DFT results

- orthorhombic HfTiSi4 (hafnium titanium silicide) [Amm2]: PET-OMat-S (machine-learned potential) mean atomic volume 15.4 Å³/atom
- SnPb2S3 [Immm], (100) surface, 8.3 Å film: LDA conduction band minimum below the vacuum level 3.77 eV
- rhombohedral BiSbBr6 [R3]: optB88-vdW ΔHf -0.98 eV per atom
- calcite-type NaNO3, magnesium replacing sodium (Mg_{Na}), 1 in 8: PBE (remark: doubtful: it includes the strain energy of another functional's geometry) substitutional energy 0.22 eV
- rock-salt LuS [Fm-3m], (110) surface, 11.3 Å film: WC calculated bandgap energy 0.00 eV
- orthorhombic Mn2GaSi (manganese gallium silicide) [Pmn2_1]: PBE spin polarization around the Fermi energy -26.95 %, maximum local spin moment 2.252 μB
- monoclinic AlSe (aluminum selenide) [C2/m], free-standing 2D crystal, 1 layer: r2SCAN+D4 conduction band minimum below the vacuum level 3.37 eV
- monoclinic KLiTa2O6 (potassium lithium tantalum oxide) [C2]: PBEsol (remark: doubtful) harmonic average of the effective mass of holes over crystal directions 1.599 mₑ
- hexagonal GaVC2 (gallium vanadium carbide) [P6_3mc], (11-20) face, 4.9 Å film: WC calculated bandgap energy 0.35 eV
- monoclinic Hf2Sn2Se3S5 [Cm], free-standing 2D crystal, 2 layers: HSE03 calculated bandgap energy 0.28 eV
- C15 TaCo2 [Fd-3m]: PBE a 6.718 Å [lab value: a = 6.71 Å (diffraction)]
- SnGe2 [C2/m], (001) surface, 10.8 Å film, hydrogen-capped: PBEsol conduction band minimum below the vacuum level 4.04 eV
- Ga2PSb [R3m], (11-20) surface, 4.0 Å film: LDA surface energy 0.56 J/m^2
- antiferrodistortive SrTiO3, bromine replacing oxygen (Br_{O}) (4-fold site), 16.7% Br: PBE total spin magnetic moment of the cell 1 μB, maximum local spin moment 0.379 μB
- YSc2N3 [P2/m], neutral Y-on-Sc antisite (site 1 of 3), 24-atom cell: PBEsol calculated energy gap between occupied and unoccupied states 0.000 eV
- Si13C3 [Pm], neutral Si vacancy (site 4 of 13), 32-atom cell: GFN1-xTB (tight binding) electronic DOS in a window of about ±0.4 eV centered on the Fermi energy 0.215 states/eV per atom